formula	symmetry	system	measured	theory	result
C₁₆Co₃CrNO₁₄	P2₁/m, no. 11	at p = 2 GPa	-	r2SCAN+rVV10	unit-cell edge length a 8.325 Å; lattice parameter b 10.09 Å; length of lattice vector c 11.07 Å; crystallographic density Dx 2.354 g/cm^3; ⟨dNN⟩ 1.222 Å; shortest Co nearest-neighbour distance 1.747 Å
ZnGa2SiO6	P-6m2	at 8 GPa	-	r2SCAN+D3(BJ)	unit-cell edge length a 3.104 Å; length of lattice vector c 11.71 Å; crystallographic density Dx 5.590 g/cm^3; ⟨dNN⟩ 1.796 Å; shortest Zn nearest-neighbour distance 1.792 Å; maximum distance from Zn to its first-shell neighbors 1.792 Å
Nb6Ni3Pt	Amm2	at 8 GPa	-	r²SCAN	unit-cell edge length a 4.030 Å; lattice parameter b 3.631 Å; length of lattice vector c 20.17 Å; crystallographic density Dx 10.45 g/cm^3; ⟨dNN⟩ 2.640 Å; average of the 12 shortest interatomic distances from the Nb site 2.788 Å
ScAuBrI₃	P1, no. 1	-	-	r2SCAN+rVV10	unit-cell edge length a 5.887 Å; lattice parameter b 6.470 Å; length of lattice vector c 7.353 Å; crystallographic density Dx 5.070 g/cm^3; ⟨dNN⟩ 2.552 Å
SnAg₂Se₂Te	Cmc2₁, no. 36	-	-	HSE06	unit-cell edge length a 12.95 Å; lattice parameter b 7.646 Å; length of lattice vector c 7.271 Å; crystallographic density Dx 5.719 g/cm^3; ⟨dNN⟩ 2.608 Å; shortest Ag nearest-neighbour distance 2.658 Å
Ni₆CrSb	P4/mmm, no. 123	-	-	PBEsol	unit-cell edge length a 3.600 Å; length of lattice vector c 7.143 Å; crystallographic density Dx 9.433 g/cm^3; ⟨dNN⟩ 2.481 Å; shortest Sb nearest-neighbour distance 2.546 Å; maximum distance from Sb to its first-shell neighbors 2.615 Å
In₂Mg	I4/mmm, no. 139	uniaxial [110] strain of +4.5%	-	PBEsol	unit-cell edge length a 3.318 Å; length of lattice vector c 12.97 Å; crystallographic density Dx 5.925 g/cm^3; ⟨dNN⟩ 3.092 Å; shortest In nearest-neighbour distance 3.092 Å; maximum distance from In to its first-shell neighbors 3.318 Å
C₂₈H₁₆S₂	P2₁/c, no. 14	at p = 1.5 GPa	C28H16S2 (P21/c): a = 12.339, b = 4.748, c = 16.949 Å (single crystal, 113 K, single-crystal X-ray diffraction, on the paper's own axes)	r2SCAN+D3(BJ)	unit-cell edge length a 12.02 Å; lattice parameter b 4.555 Å; length of lattice vector c 16.11 Å; crystallographic density Dx 1.655 g/cm^3; ⟨dNN⟩ 1.191 Å; shortest S nearest-neighbour distance 1.739 Å
PbMgSSe	R3m	at 4 GPa	-	r²SCAN	unit-cell edge length a 3.922 Å; length of lattice vector c 79.63 Å; crystallographic density Dx 6.434 g/cm^3; ⟨dNN⟩ 2.755 Å; shortest Pb nearest-neighbour distance 2.878 Å; maximum distance from Pb to its first-shell neighbors 2.990 Å
C8H6N2O2S4	P-1	at 1.5 GPa	C8H6N2O2S4 (P-1): a = 4.733, b = 5.627, c = 10.879 Å (single crystal, 298 K, single-crystal X-ray diffraction, on the paper's own axes)	HSE06+D3	unit-cell edge length a 4.638 Å; lattice parameter b 5.387 Å; length of lattice vector c 10.31 Å; crystallographic density Dx 1.905 g/cm^3; ⟨dNN⟩ 1.291 Å; shortest N nearest-neighbour distance 1.362 Å
SnNi₄U	F-43m, no. 216	-	a = 6.984 Å (MgCu4Sn type)	PBEsol	unit-cell edge length a 6.945 Å; crystallographic density Dx 11.73 g/cm^3; ⟨dNN⟩ 2.591 Å
Sc3Pt2Ga	Immm	+1% biaxial strain in the (010) plane	-	r²SCAN	unit-cell edge length a 3.588 Å; lattice parameter b 4.275 Å; length of lattice vector c 14.82 Å; crystallographic density Dx 8.687 g/cm^3; ⟨dNN⟩ 2.739 Å; shortest Ga nearest-neighbour distance 2.791 Å
CdTi₄SiC₂	P-6m2, no. 187	-	-	r²SCAN	unit-cell edge length a 3.070 Å; length of lattice vector c 13.60 Å; crystallographic density Dx 5.324 g/cm^3; ⟨dNN⟩ 2.297 Å
NiPd₂CoSi₄	Pm, no. 6	-	-	r²SCAN	unit-cell edge length a 7.984 Å; lattice parameter b 3.325 Å; length of lattice vector c 8.023 Å; crystallographic density Dx 6.936 g/cm^3; ⟨dNN⟩ 2.322 Å; β angle of the conventional unit cell 95.41 °
D03 Fe₃Ge	-	ferromagnetic order	Fe3Ge (Fm-3m): a = 5.77 Å (nanostructure, HAADF-STEM)	PBEsol	unit-cell edge length a 5.656 Å; crystallographic density Dx 8.815 g/cm^3; ⟨dNN⟩ 2.449 Å
ordered W₀.₈Mo₀.₂N	P-6m2, no. 187	biaxially strained by -0.5% in the (11-20) plane	-	r²SCAN	unit-cell edge length a 2.850 Å; length of lattice vector c 14.39 Å; crystallographic density Dx 14.72 g/cm^3; ⟨dNN⟩ 2.172 Å; shortest N nearest-neighbour distance 2.144 Å; maximum distance from N to its first-shell neighbors 2.227 Å
ordered Mg₀.₇₅Zn₀.₂₅S	P-43m, no. 215	-	-	HSE06	unit-cell edge length a 5.600 Å; crystallographic density Dx 2.521 g/cm^3; ⟨dNN⟩ 2.399 Å
GeBr₄	I-42m, no. 121	at p = 1.5 GPa	-	HSE06+D3	unit-cell edge length a 5.515 Å; length of lattice vector c 10.49 Å; crystallographic density Dx 4.085 g/cm^3; ⟨dNN⟩ 2.270 Å; shortest Br nearest-neighbour distance 2.270 Å; maximum distance from Br to its first-shell neighbors 2.270 Å
VTiTaGe3	Imm2	at 10 GPa	-	r²SCAN	unit-cell edge length a 3.567 Å; lattice parameter b 5.041 Å; length of lattice vector c 10.60 Å; crystallographic density Dx 8.667 g/cm^3; ⟨dNN⟩ 2.483 Å; shortest Ge nearest-neighbour distance 2.437 Å
Zr₃S₄Te₂	P3m1, no. 156	at p = 6 GPa	-	r2SCAN+D3(BJ)	unit-cell edge length a 3.657 Å; length of lattice vector c 17.37 Å; crystallographic density Dx 5.425 g/cm^3; ⟨dNN⟩ 2.600 Å; shortest S nearest-neighbour distance 2.504 Å; maximum distance from S to its first-shell neighbors 2.553 Å
MgGeO₃ ilmenite	-	uniaxial [0001] strain of +0.5%	MgGeO3 (ilmenite, R-3): a = 4.936, c = 13.76 Å (high-pressure form); unstrained MgGeO3 (ilmenite, R-3): density 4.97 g/cm³	HSE06	unit-cell edge length a 4.932 Å; length of lattice vector c 13.81 Å; crystallographic density Dx 4.964 g/cm^3; ⟨dNN⟩ 1.892 Å; shortest Ge nearest-neighbour distance 1.860 Å; maximum distance from Ge to its first-shell neighbors 1.945 Å
GaInS₃	P6₁, no. 169	biaxially strained by +1% in the (0001) plane	unstrained GaInS3 (hexagonal, P65): a = 6.6, c = 17.9 Å (single crystal, 100 K, single-crystal X-ray diffraction)	HSE06	unit-cell edge length a 6.859 Å; length of lattice vector c 18.03 Å; crystallographic density Dx 3.808 g/cm^3; ⟨dNN⟩ 2.317 Å; shortest In nearest-neighbour distance 2.502 Å; maximum distance from In to its first-shell neighbors 2.681 Å
Pd5SnP	P4/mmm	-	-	r²SCAN	unit-cell edge length a 3.962 Å; length of lattice vector c 6.980 Å; crystallographic density Dx 10.34 g/cm^3; ⟨dNN⟩ 2.534 Å
CdZn₃Mg₄Te₈	C2, no. 5	-	-	HSE06	unit-cell edge length a 8.997 Å; lattice parameter b 12.68 Å; length of lattice vector c 8.997 Å; crystallographic density Dx 4.617 g/cm^3; ⟨dNN⟩ 2.708 Å; β angle of the conventional unit cell 90.00 °
BiAuAs	P2₁3, no. 198	-	-	r²SCAN	unit-cell edge length a 6.610 Å; crystallographic density Dx 11.06 g/cm^3; ⟨dNN⟩ 2.683 Å
Ag₃Ir₂Sc₃	P-62m, no. 189	-	-	r²SCAN	unit-cell edge length a 7.299 Å; length of lattice vector c 3.183 Å; crystallographic density Dx 9.530 g/cm^3; ⟨dNN⟩ 2.755 Å
AgAuBr₅	C2/m, no. 12	-	-	r2SCAN+D3(BJ)	unit-cell edge length a 11.96 Å; lattice parameter b 5.145 Å; length of lattice vector c 7.779 Å; crystallographic density Dx 5.253 g/cm^3; ⟨dNN⟩ 2.481 Å; β angle of the conventional unit cell 111.5 °
SnTlSbBr₆	P312, no. 149	biaxially strained by -1.2% in the (0001) plane	-	HSE06	unit-cell edge length a 7.396 Å; length of lattice vector c 7.454 Å; crystallographic density Dx 4.347 g/cm^3; ⟨dNN⟩ 2.892 Å; shortest Sb nearest-neighbour distance 2.810 Å; maximum distance from Sb to its first-shell neighbors 2.810 Å
Ba₃Ge₂Si₂	Immm, no. 71	at p = 3 GPa	-	r²SCAN	unit-cell edge length a 4.090 Å; lattice parameter b 4.993 Å; length of lattice vector c 18.88 Å; crystallographic density Dx 5.285 g/cm^3; ⟨dNN⟩ 2.831 Å; shortest Si nearest-neighbour distance 2.379 Å
Cu₃Ag₅	I4mm, no. 107	-	-	r²SCAN	unit-cell edge length a 3.983 Å; length of lattice vector c 15.27 Å; crystallographic density Dx 10.01 g/cm^3; ⟨dNN⟩ 2.668 Å; shortest Ag nearest-neighbour distance 2.607 Å; maximum distance from Ag to its first-shell neighbors 2.924 Å
Lu2Mo2C3	C2/m	-	-	r²SCAN	unit-cell edge length a 11.22 Å; lattice parameter b 3.335 Å; length of lattice vector c 5.586 Å; crystallographic density Dx 9.717 g/cm^3; ⟨dNN⟩ 2.141 Å; β angle of the conventional unit cell 109.2 °
WTa₂N₃	P3, no. 143	biaxially strained by -3% in the (0001) plane	-	r²SCAN	unit-cell edge length a 5.032 Å; length of lattice vector c 5.921 Å; crystallographic density Dx 15.03 g/cm^3; ⟨dNN⟩ 2.032 Å; shortest N nearest-neighbour distance 1.964 Å; maximum distance from N to its first-shell neighbors 2.158 Å